AlN in the flat-layer P6_3/mmc-type hexagonal structure (planarity imposed), 20.8% of cation sites occupied by B, stress-free, one quasi-random Al38B10N48 cell by r2SCAN (remark: not checked against measurements) → lattice constant a 3.099 Å, lattice constant c 4.517 Å
Si-substituted rutile TiO2 (4 Si_Ti per 8-f.u. cell), one quasi-random cell, stress-free, space group Cm, the ideal rutile cell's axes a ≤ b by PBEsol (remark: not checked against measurements) → lattice constant a 4.408 Å, lattice constant b 4.408 Å, lattice constant c 2.818 Å, volume per formula unit 27.37 Å³, largest deviation of a cell angle from 90° 0.4 degrees
perovskite SrZrO3 with 6 Ca for Sr in 8 formula units, one quasi-random cell, stress-free, space group P21/m, pseudocubic axes a ≤ b ≤ c by LDA (remark: not checked against measurements) → lattice constant a 3.973 Å, lattice constant b 3.981 Å, lattice constant c 3.991 Å, volume per formula unit 63.11 Å³, mean bond angle at the anions that join octahedra 146.3 degrees, largest deviation of a cell angle from 90° 1.7 degrees
ScPtIn in P-62m by r2SCAN → lattice constant a 7.560 Å, lattice constant c 3.530 Å [observed: a = 7.546, c = 3.483 Å (single crystal, single-crystal X-ray diffraction)]
B2 AuCd in Pm-3m, cubic by r2SCAN (remark: the lattice has imaginary phonons at 295 K in one or more functionals) → lattice constant a 3.3522 Å [observed: a = 3.34 Å (CsCl type)]
B2 NiAl in Pm-3m, cubic by r2SCAN → lattice constant a 2.8638 Å [observed: a = 2.89 Å (CsCl type, phase in Cr-NiAl eutectic)]
(Al, P) co-doped anatase TiO2 (1 Al_Ti + 1 P_Ti in 8 f.u.), lowest arrangement found, stress-free, space group P1, the ideal anatase cell's axes a ≤ b by PBEsol (remark: not checked against measurements) → lattice constant a 3.651 Å, lattice constant b 3.850 Å, lattice constant c 9.633 Å, volume per formula unit 33.85 Å³, largest deviation of a cell angle from 90° 1.0 degrees
wurtzite GaN with B on 4.17% of the cation sites, (0001) film at -1% biaxial strain, one quasi-random Ga46B2N48 cell by r2SCAN (remark: not checked against measurements) → lattice constant a 3.126 Å, lattice constant c 5.168 Å
YRh2Si2 in I4/mmm, tetragonal by r2SCAN → lattice constant a 4.041 Å, lattice constant c 9.952 Å [observed: a = 4.018, c = 9.897 Å (powder, X-ray diffraction)]
Ni2B in I4/mcm, tetragonal by r2SCAN → lattice constant a 4.927 Å, lattice constant c 4.212 Å [observed: a = 4.991, c = 4.247 Å (XRD)]
rutile TiO2 supercell (16 formula units) with 1 Sr substituting for Ti and 2 F for O, lowest arrangement found, stress-free, space group P1, the ideal rutile cell's axes a ≤ b by PBEsol (remark: not checked against measurements; the rutile cell can't hold a distortion that may lower it) → lattice constant a 4.642 Å, lattice constant b 4.649 Å, lattice constant c 2.999 Å, volume per formula unit 32.36 Å³, largest deviation of a cell angle from 90° 0.9 degrees
w-Al0.67Sc0.33N with 2.08% of the anion sites occupied by C and 2.08% by O, stress-free, one quasi-random Al32Sc16CN46O cell by r2SCAN+rVV10 (remark: not checked against measurements) → lattice constant a 3.268 Å, lattice constant c 4.980 Å